At the r2SCAN+U level, Mg2VWO6 (P1) shows a calculated bandgap of 0.89 eV.

At the hybrid DFT (HSE06) level, Sc3SbTe3 (I4_132) (remark: without spin-orbit coupling) shows a calculated bandgap of 0.05 eV.

According to r2SCAN+rVV10, La5RhGa2 (Pbam) has an average volume per atom of 29.0 Å³/atom.

According to DFT (r2SCAN), Sm3Au3Bi4 (411) (I-43d) (remark: may be polar) has a surface formation energy of 0.87 J m⁻².

At the r2SCANh level, Bi3AlO6 (Cmc21) shows an average volume per atom of 15.2 Å³/atom.

According to Boltzmann equation in r2SCAN, chalcopyrite LiInSe2 (I-42d) has a wave-like tunneling fraction of the lattice thermal conductivity at 300 K from the Boltzmann transport equation with r2SCAN of 1.19 %, a max-to-min anisotropy ratio of the phonon thermal conductivity at 300 K from r²SCAN BTE calculations of 1.35, a lowest directional κL at 300 K (r2SCAN, phonon BTE) of 6.31 W/(m·K), an average relative linewidth ⟨Γ/ω⟩ at 300 K from the r2SCAN phonon Boltzmann equation of 1.23 % and a r²SCAN-calculated mean κph at 300 K of 7.06 W/(m·K). When LiInSe2 (Pna21) is measured, the thermal conductivity is 4.9 W/(m K) (295 K).

At the r2SCAN+D4 level, ScAsS3 (P2_1/m) shows a G of 20 GPa and a modulus of elasticity in tension of 50 GPa.

At the DFT (r2SCAN) level, Sc4CP2 (Pbam) shows an average volume per atom of 17.9 Å³/atom.

According to a calculation of the electrons' pair interaction (RPA screening on LDA's bands, with Morel-Anderson retardation), B2 CoAl (Pm-3m) has a μ* (ħω_ph = 25 meV) of 0.09.

According to DFT (r2SCAN), hexagonal ZnTe (P6_3mc) has a volumetric mass density of 5.61 g/cm³, a formation energy ΔEcp relative to the most competing phases of 6 meV atom⁻¹ and an energy of cohesion of 2.43 eV/atom. In the lab, ZnTe (F-43m) shows a cohesive energy of 109 kcal/mol. In the lab, ZnTe (zincblende, F-43m) shows a density of 5.64 g/cm³.

At the r2SCAN+U+rVV10 level, Cu2Mg(PO4)2 (P1) shows a calculated min. direct gap of 2.20 eV.

According to DFT (r2SCAN), YAgCr2O8 (I-4m2) has a net spin moment of 0.00 μB/atom.

At the AMSET without the carriers' screening of phonons (r2SCAN's bands fitted to HSE06's, with spin-orbit coupling) level, chalcopyrite BeSnP2 shows a μn at 600 K from AMSET of 114 cm2/V·s, a maximum n-type power factor at 600 K (AMSET) of 31.1 μW/(cm K²), an AMSET-predicted Seebeck coefficient α at 600 K for 10¹⁹ cm⁻³ electron doping of -356 μV K⁻¹, a maximum figure of merit zT under electron doping at 600 K using an assumed lattice thermal conductivity of 0.96, a second-best-axis μn at 600 K computed with AMSET of 164 cm2/V·s and a 1/τ_POP (electrons, pure crystal, 600 K) of 36.3 per ps.

At the DFT (r2SCAN) level, ordered BeTe0.5S0.5 (I-42d) shows a net spin moment of 0.00 μB/atom.

According to r2SCAN+rVV10, Na3Cd2In9 (100) (Immm) has a surface formation energy of 0.62 J m⁻².

At the DFT (r2SCAN) level, CsZnAuSe2 (Cmme) (temperature: 900, carriers: electrons, doping: 19) shows a longitudinal elastic constant supplied to AMSET of 37 GPa.

At the DFT (r2SCAN) level, La3PTe2 (C2/m) shows a lowest principal plasma energy of 2.66 eV, an ωp,mid/ωp,max (principal values) of 0.98, an α_sol (flat surface) of 62 %, a daylight transmittance at a film thickness of 10 nm of 71 %, a −ε′/ε″ (633 nm) of 0.00 and a power reflection coefficient at 633 nm of 15 %.

At the hybrid DFT (HSE06) level, HfZr2N4 (Pnma) shows a calculated bandgap of 1.96 eV.

According to MPB, on r2SCAN with the gap of HSE06, keatite (SiO2) (P4_32_12) has a shortest anomalous-dispersion wavelength λ_min of a waveguide of 864 nm.

At the r2SCANh level, Zn3SeS2 (Cc) shows an average volume per atom of 20.6 Å³/atom.

At the DFT (r2SCAN) level, Th2Cu7Ga3 (001) (P2/m) shows a surface formation energy of 1.36 J m⁻².

According to Boltzmann equation in the hybrid HSE06, with Mg's mass set to 65.4, adelite CaMg(AsO4)(OH) (temperature: 300, mass of: Mg, mass: 65.4) has a ⟨κl⟩ (300 K, BTE, HSE06, one element assigned a different mass) of 2.43 W/(m·K), a lattice thermal conductivity along the most conductive direction at 300 K from the Boltzmann transport equation (HSE06, atomic mass of one element changed) of 2.72 W/(m·K), a smallest eigenvalue of κ_lat (HSE06, phonon BTE, T = 300 K, one element's mass altered) of 2.14 W/(m·K), a phonon thermal conductivity anisotropy (highest/lowest direction) at 300 K from the Boltzmann equation in HSE06, with mass substitution on one element of 1.27, an isotopically pure κ_lat at 300 K (orientational average, phonon BTE, HSE06, mass substitution on one element) of 2.45 W/(m·K) and a mean relative phonon linewidth at 300 K (BTE, HSE06, one element's mass changed) of 2.90 %.

According to DFT (r2SCAN), ScHf5Si4 (P4/m) has an average volume per atom of 18.1 Å³/atom.

At the DFT (r2SCAN) level, Zr2CAs (10-11) (P6_3/mmc) shows a surface formation energy of 1.73 J m⁻².